With HSE12, we obtain for orthorhombic Ti6C (Cmmm, no. 65) (at the lattice parameters of Ti6O) an average DOS within approximately ±0.2 eV of the Fermi level of 0.474 states/eV per atom.

Calculations on RbYF4 (P4/mmm) with PET-MAD-S 1.6 (machine-learned potential) yield a lattice thermal conductivity at room temperature, averaged over x, y and z of 4.293 W m⁻¹ K⁻¹, a basal-plane (⊥ c) lattice thermal conductivity at room temperature of 5.064 W m⁻¹ K⁻¹, a c-axis component of the lattice thermal conductivity tensor at room temperature of 2.751 W m⁻¹ K⁻¹ and a Tr(κ_L)/3 at room temperature with zero isotopic mass variance of 4.299 W m⁻¹ K⁻¹.

Calculations on AgCdI3 (C2/m) with HSE06+D3(BJ) yield a formation energy of -0.8 eV/atom.

As measured, NbN (hexagonal epsilon-NbN, P63/mmc) at ambient pressure has a Poisson's ratio of 0.272 (ceramic, 300 K, ultrasonic interferometry), a longitudinal speed of sound of 8.77 km/s (ceramic, 300 K, ultrasonic interferometry) and a transverse speed of sound of 4.91 km/s (ceramic, 300 K, ultrasonic interferometry). As measured, NbN (phase not stated) at ambient pressure has a Debye temperature of 309 K. With PBEsol, we obtain for WC-type NbN (P-6m2) (at 2.5 GPa) an elastic tensor component C33 of 828.5 GPa, an elastic tensor component C44 of 240.4 GPa, a Poisson's ratio (Hill) of 0.227, a polycrystalline P-wave velocity of 8.864 km/s, a polycrystalline shear wave velocity of 5.267 km/s and a θ_D from the mean sound velocity of 791.3 K.

With r2SCAN, we obtain for monoclinic ordered AlSb0.25As0.75 (P21, no. 4) a calculated minimum vertical band gap of 0.471 eV.

With SevenNet-l3i5 (machine-learned potential), we obtain for rhombohedral TlBiF4 (R-3m, no. 166) a mean atomic volume of 19 Å³/atom.

Calculations on orthorhombic ordered La3Zn0.5Cd1.5 (Amm2, no. 38) with r2SCAN yield a formation energy of -0.3 eV/atom.

With HISS, we obtain for rhombohedral InGaAsP (R3m, no. 160) a calculated band gap E_g of 0.7 eV.